| crystal | symmetry | system | theory | remark | result | measured |
|---|---|---|---|---|---|---|
| trippkeite (CuAs<sub>2</sub>O<sub>4</sub>) | - | (110)-plane biaxial strain: -0.75% | rev-vdW-DF2 | - | maximum local spin moment 0.607 μ_B; total energy per atom referenced to zero strain 0.750 meV atom⁻¹; average in-plane stress (tensile positive) -0.863 GPa | - |
| rhombohedral MnB<sub>2</sub>GeO<sub>6</sub> | #148 | magnetic ordering: ferromagnetic | DFT (r2SCAN) | - | maximum local spin moment 4.469 μ_B | - |
| triclinic C<sub>30</sub>H<sub>16</sub>N<sub>9</sub> | #2 | under 1 GPa pressure | r2SCAN+D3(BJ) | - | maximum local spin moment 0.093 μ_B | - |
| cubic CoTi | #221 | uniaxial strain ∥ [111]: -3.6%, transverse dimensions constant | PBEsol+SOC | doubtful | maximum local spin moment 0.591 μ_B | - |
| cubic FeLiCs<sub>2</sub>Cl<sub>6</sub> | #225 | - | DD-RSH-CAM | not the ground state | maximum local spin moment 4.383 μ_B | - |
| cubic C<sub>4</sub>H<sub>12</sub>Br<sub>4</sub>FeP | #216 | (001)-plane biaxial strain: +1% | TASK | - | maximum local spin moment 3.991 μ_B | - |
| tetragonal CrNa<sub>3</sub>O<sub>4</sub> | #121 | - | hybrid DFT (HSE06) | - | maximum local spin moment 0.960 μ_B | - |
| PbMnWO6 | P312 | spins 90° spiral | DFT-PBEsol | - | maximum local spin moment 2.676 μ_B; energy difference ΔE with respect to the FM-initialised solution -3.105 meV per Mn atom | - |
| tetragonal IrRb<sub>2</sub>CsO<sub>4</sub> | #119 | - | vdW-DF2 | - | maximum local spin moment 0.933 μ_B | - |
| tetragonal Ti<sub>2</sub>SrEuO<sub>6</sub> | #121 | - | DFT (r2SCAN) | - | maximum local spin moment 6.384 μ_B | - |
| tetragonal CrRaS<sub>2</sub> | #129 | ferromagnetic (100) sheets with alternating magnetization | v2-sregTM | - | maximum local spin moment 3.457 μ_B | - |
| rhombohedral CrBaF<sub>6</sub> | #166 | ferromagnetic (0001) sheets with alternating magnetization | DFT (LDA) | - | maximum local spin moment 1.810 μ_B | - |
| Sr2LaRuO6 | P-1 | same cell size and shape as Ba2LaRuO6 | hybrid DFT (HSE06) | - | maximum local spin moment 2.250 μ_B | - |
| monoclinic Sn<sub>2</sub>V<sub>2</sub>S<sub>5</sub>Se<sub>3</sub> | #6 | - | HSE06+D3(BJ) | - | maximum local spin moment 1.504 μ_B | - |
| trigonal MnScCsI<sub>6</sub> | #149 | (0001)-plane biaxial strain: +1.5% | DFT-PBEsol | - | maximum local spin moment 4.319 μ_B; E<sub>MCA</sub> (positive: easy axis, negative: easy plane) 0.009 meV atom⁻¹; magnetocrystalline anisotropy energy density (positive for an easy axis) 0.030 MJ/m³; orbital part of the moment on the most strongly magnetic element 0.029 μ_B; total energy per atom referenced to zero strain 1.205 meV atom⁻¹; average in-plane stress (tensile positive) 0.295 GPa | - |
| tetragonal TiOF | #92 | - | HSEsol | - | maximum local spin moment 0.745 μ_B | - |
| rhombohedral CrSbF<sub>6</sub> | #148 | - | HSE03 | - | maximum local spin moment 2.870 μ_B | - |
| Na2ScCrSe4 | P2/m | spins parallel | DFT (r2SCAN) | - | maximum local spin moment 3.154 μ_B | - |
| GdSF | P4/nmm | - | DFT (r2SCAN) | - | maximum local spin moment 6.766 μ_B | - |
| rhombohedral NiBa<sub>3</sub>O<sub>4</sub> | #167 | ε_[0001] = +1%, uniaxial | DFT (r2SCAN) | - | maximum local spin moment 1.371 μ_B; total energy per atom referenced to zero strain 0.367 meV atom⁻¹; longitudinal stress in uniaxial tension (+) or compression (−) 0.830 GPa | - |
| trigonal NiZn<sub>2</sub>O<sub>3</sub> | #164 | - | DFT (LDA) | - | maximum local spin moment 1.494 μ_B | - |
| rhombohedral FeLa<sub>2</sub>LiO<sub>6</sub> | #148 | - | HLE17 | not the ground state | maximum local spin moment 2.665 μ_B | - |
| cubic CrUBa<sub>2</sub>O<sub>6</sub> | #225 | - | PBEsol+SOC | - | maximum local spin moment 2.622 μ_B; largest single-atom μ<sub>orb</sub> (magnitude) 0.741 μ_B | - |
| trigonal Co<sub>4</sub>SrBaO<sub>8</sub> | #147 | uniaxial strain ∥ [0001]: +3%, transverse dimensions constant | DFT-PBEsol | - | maximum local spin moment 2.067 μ_B; total energy per atom referenced to zero strain 5.233 meV atom⁻¹; longitudinal stress in uniaxial tension (+) or compression (−) 4.095 GPa | - |
| BaFeSeO6 | C2 | spins 90° spiral | DFT-PBEsol | - | maximum local spin moment 1.630 μ_B; energy difference E − E(ferromagnetic start) 18.96 meV per Fe atom | - |
| Fe7InN2 | Fm-3m | +1.5% biaxial strain in the (001) plane, other dimensions held | HISS | - | maximum local spin moment 3.083 μ_B | - |
| triclinic C<sub>14</sub>H<sub>8</sub>Fe<sub>2</sub>N<sub>6</sub>O<sub>4</sub>S<sub>4</sub> | #2 | under 8 GPa pressure | DFT (LDA) | - | maximum local spin moment 1.504 μ_B | - |
| tetragonal MnRb<sub>2</sub>Br<sub>4</sub> | #139 | - | DFT-PBEsol | not the ground state | maximum local spin moment 4.397 μ_B; E<sub>MCA</sub> (positive: easy axis, negative: easy plane) -0.020 meV atom⁻¹; magnetocrystalline anisotropy energy density (positive for an easy axis) -0.098 MJ/m³; orbital part of the moment on the most strongly magnetic element 0.009 μ_B | - |
| trigonal Sr<sub>3</sub>Fe<sub>3</sub>Si<sub>2</sub>NbO<sub>14</sub> | #150 | magnetic ordering: UUD | hybrid DFT (HSE06) | doubtful: differences from other cells or methods may come from unequal k-meshes, smearings or other settings | maximum local spin moment 3.834 μ_B | Sr3Fe3Si2NbO14 (P321): ordered moment 3.87 μB (for Fe, 1.8 K, neutron powder diffraction) |
| SrLaVO4 | I4mm | - | HISS | - | maximum local spin moment 1.602 μ_B | - |
| hexagonal MnO | #186 | with the lattice vectors of CdO | DFT-PBEsol | - | maximum local spin moment 4.477 μ_B | unstrained MnO (Fm-3m): ordered moment 4.79 μB (for Mn) |
| orthorhombic AlGd<sub>3</sub>P<sub>3</sub> | #64 | - | PBE+U | - | maximum local spin moment 6.960 μ_B | - |